DFT results

When Ti (P63/mmc) is measured, the volume is 17.66 Å³/atom (diffraction). alpha-titanium was studied in MACE-MPA-0 (machine-learned potential), where its volume equals 17 Å^3/atom.
Sr2HfSnO6 (P4/mmm) was studied in PBEsol, where its volume equals 14 Å^3/atom.
Within PBE, Ge3N4 (P31c) is found to have a volume of 13 Å^3/atom.
Within PET-MAD-S 1.6 (machine-learned potential), ordered In0.5Ga0.5P0.625As0.375 (Cm) (ordered Cm structure with 50% unlike-atom pairs) is found to have a volume of 24 Å^3/atom.
Within PBEsol, InGaAl3P5 (Imm2) (+1.2% biaxial strain in the (010) plane) is found to have a volume of 22 Å^3/atom.
Within PET-OMat-S (machine-learned potential), K3In3Bi2 (P-6m2) is found to have a volume of 39 Å^3/atom.
Within PBEsol, Ba2BiNbO6 (Pmm2) is found to have a volume of 17 Å^3/atom.
Within r2SCAN, WMoO6 (Fm-3m) (+1.2% biaxial strain in the (001) plane) is found to have a volume of 14 Å^3/atom.
Within LDA, AlP (P63/mmc) (at 2 GPa, started as P63/mmc) is found to have a volume of 21 Å^3/atom.
Within MACE-MPA-0 (machine-learned potential), Mg2CuO3 (Immm) is found to have a volume of 10 Å^3/atom.
Within SevenNet-0 (machine-learned potential), BaCuGaP2 (I-4m2) (uniaxial strain ε = -1% along [100]) is found to have a volume of 21 Å^3/atom.
Within vdW-DF, NbZrN2 (P3m1) is found to have a volume of 15 Å^3/atom.